| crystal | space group | case | theory | remark | result | measured |
|---|---|---|---|---|---|---|
| rhombohedral Sr<sub>2</sub>AuZn | R3m, rhombohedral | - | DFT (LDA) | - | lowest optical phonon frequency at Γ (imaginary shown as negative) 77.13 cm-1 | - |
| monoclinic BeZnCd<sub>4</sub>Te<sub>6</sub> | Cm, monoclinic | - | MS0 | - | formation enthalpy -0.44 eV per atom | - |
| monoclinic Hf<sub>2</sub>Sn<sub>2</sub>Se<sub>3</sub>S<sub>5</sub> | Cm, monoclinic | - | PBEsol0 | - | calculated electronic band gap 2.16 eV | - |
| tetragonal ScRhAu<sub>2</sub> | P4/mmm, tetragonal | - | DFT (LDA) | - | elastic constant C<sub>33</sub> 271.0 GPa; elastic constant C<sub>44</sub> 108.5 GPa; Poisson's ratio (Voigt–Reuss–Hill average) 0.326; polycrystalline P-wave velocity 4.553 km/s; aggregate shear-wave velocity V<sub>S</sub> 2.312 km/s; Debye temperature from elastic constants 307.5 K | - |
| orthorhombic ordered AlP<sub>0.25</sub>As<sub>0.75</sub> | Pmm2, orthorhombic | -1.5% [001] uniaxial strain | DFT-r2SCAN | without LO-TO splitting | maximum zone-center phonon frequency (no LO-TO splitting) 423 cm-1 | - |
| Ga4AlInAs2Sb4 | C2 | - | r2SCAN-L | - | volume per atom 27.9 Å³/atom | - |
| D022 tantalum trialuminide | I4/mmm, tetragonal | (001) plane strained biaxially by +2%, remaining dimensions unchanged | EAM (force field) | without LO-TO splitting | maximum zone-center phonon frequency (no LO-TO splitting) 250 cm-1 | - |
| cubic LiVPtZn | F-43m, cubic | - | PET-OMat-S (machine-learned potential) | - | volume per atom 13.6 Å³/atom | - |
| tetragonal Cs<sub>6</sub>Ag<sub>3</sub>AuI<sub>2</sub> | I4mm, tetragonal | - | DFT-PBEsol | - | electron effective mass m* 0.31 m0 | - |
| rhombohedral Mg<sub>3</sub>ZnGe<sub>2</sub>O<sub>8</sub> | R-3m, rhombohedral | - | DFT-HSE06 | - | calculated electronic band gap 4.41 eV | - |
| trigonal ZnHgSeTe | P3m1, trigonal | (001) biaxial strain, ε = +3% | B1WC | - | calculated min. direct gap 0.245 eV | - |
| AgBiO2 | C2/m | - | DFT-PBEsol | - | Γ-point frequency of the computational cell's topmost phonon branch 578.6 cm-1 | - |
| Ag4Al | Cmmm | - | DFT-r2SCAN | - | near-Fermi-level density of states (DOS, window half-width ≈ 0.2 eV) 0.273 states/eV per atom; intraband plasma frequency ω<sub>p</sub> (isotropic average) 7.371 eV; (ρλ)_avg over directions 10.91 10⁻¹⁶ Ω m² | - |
| hexagonal LuIr<sub>3</sub>B<sub>2</sub> | P6/mmm, hexagonal | - | BLYP | - | near-Fermi-level density of states (DOS, window half-width ≈ 0.2 eV) 0.313 states/eV per atom | - |
| trigonal Sn<sub>2</sub>PtS<sub>3</sub>Se<sub>3</sub> | P3m1, trigonal | +2.4% [0001] uniaxial strain | PET-OMat-S+D3(BJ) (machine-learned potential) | - | lowest optical phonon frequency at Γ (imaginary shown as negative) 19.54 cm-1 | - |
| trigonal InBNP | P3m1, trigonal | pressure: 7.5 GPa | PBEsol0 | - | calculated electronic band gap 1.54 eV | - |
| tetragonal SrNiSi | P4/nmm, tetragonal | - | PET-OMat-S (machine-learned potential) | without LO-TO splitting | maximum zone-center phonon frequency (no LO-TO splitting) 351 cm-1 | - |
| AgInSe2 | R-3m | -1.5% uniaxial strain along [1-100] | DFT-PBEsol | - | volume per atom 21.6 Å³/atom | unstrained AgInSe2 (I-42d): volume = 27.27 Å³/atom (diffraction) |
| triclinic Hg<sub>3</sub>GeO<sub>4</sub> | P1, triclinic | - | SevenNet-l3i5+D3(BJ) (machine-learned potential) | - | polycrystalline shear modulus in the Voigt-Reuss-Hill approximation 13.66 GPa; E<sub>Hill</sub> 36.55 GPa; Poisson's ratio (Voigt–Reuss–Hill average) 0.338; polycrystalline P-wave velocity 2.538 km/s; aggregate shear-wave velocity V<sub>S</sub> 1.257 km/s; Debye temperature from elastic constants 161.1 K | - |
| monoclinic In<sub>2</sub>SnBi<sub>2</sub> | C2/m, monoclinic | (100) biaxial strain, ε = +0.5% | DFT-PBEsol | - | lowest optical phonon frequency at Γ (imaginary shown as negative) 20.54 cm-1 | - |
| trigonal Sn<sub>4</sub>Ge<sub>7</sub>Si | P3m1, trigonal | (0001) biaxial strain, ε = -1% | GAM | - | near-Fermi-level density of states (DOS, window half-width ≈ 0.4 eV) 0.154 states/eV per atom | - |
| Ga3AlP2Sb2 | P3m1 | - | DFT-r2SCAN | - | lowest optical phonon frequency at Γ (imaginary shown as negative) 39.98 cm-1 | - |
| YAuS2 | P2/m | - | DFT-r2SCAN | - | formation enthalpy -1.44 eV per atom | - |
| trigonal RbLiSnCl<sub>6</sub> | P312, trigonal | (0001) biaxial strain, ε = -1.6% | DFT-r2SCAN | - | lowest optical phonon frequency at Γ (imaginary shown as negative) 50.53 cm-1 | - |